With PBE+D3(BJ), we obtain for WSTe [P-3m1, trigonal] a lattice parameter along the a axis of 3.321 Å, a unit-cell parameter c of 12.98 Å, a density ρ of 9.202 g cm⁻³ and an average nearest-neighbor distance of 2.523 Å. Calculations on CsCl-type AuCs [Pm-3m, cubic] (uniaxial strain ε = -1.2% along [001]) with SevenNet-l3i5+D3(BJ) (machine-learned potential) yield an E(ε) − E(0) of 0.322 meV/atom and a longitudinal stress in uniaxial tension (+) or compression (−) of -0.225 GPa. With rev-vdW-DF2, we obtain for MoVTe4 [P-6m2, hexagonal] an average volume per atom of 25.2 Å^3/atom. Calculations on TiZrSr2O6 [Fm-3m, cubic] with PET-OMat-S (machine-learned potential) yield an average volume per atom of 13.3 Å^3/atom. When LiBr (Fm-3m) is measured, the formation enthalpy is -350.2 kJ/mol, or -1.815 eV/atom (298 K, thermochemical tables). Calculations on LiBr [Pm-3m] with PET-OMAD-S+D3(BJ) (machine-learned potential) yield an E_form of -1.52 eV per atom. Calculations on Ta2AlBiSe8 [P2, monoclinic] with PBE+D3(BJ) yield a mean Al-site bond distance (CN = 6) of 2.605 Å. Calculations on PdMn [P63/mmc, hexagonal] with DFT (PBEsol) (remark: not the ground state) yield a magnetic moment per atom of 2.12 Bohr magnetons per atom. Experiment gives RhNaO2 (R-3m) a volume of 10.75 Å³/atom (diffraction). With DFT (PBEsol), we obtain for O3-RhNaO2 an average volume per atom of 10.7 Å^3/atom. With DFT (PBE), we obtain for ZnSiO3 [C2/m, monoclinic] (+3% uniaxial deformation along [010], cell otherwise fixed) (remark: without LO-TO splitting) a highest Γ-point phonon frequency of 860 cm-1. Experiment gives PbTiO3 (P4mm) at ambient pressure a volume of 12.62 Å³/atom (298 K, diffraction). Calculations on PbTiO3 [I4/mcm] (at 12 GPa) with DFT (PBE) yield an average volume per atom of 11.8 Å^3/atom. Calculations on CuAu-ordered InGaSb2 (at 1.5 GPa) with DFT (LDA) yield an average volume per atom of 29.9 Å^3/atom. With DFT (PBE), we obtain for NiFe5 [Cmmm, orthorhombic] a density of states within about 0.2 eV of the Fermi energy of 1.032 states/eV per atom, a spin polarization near the Fermi level of 14.00 % and a largest on-site spin moment of 2.352 μ_B.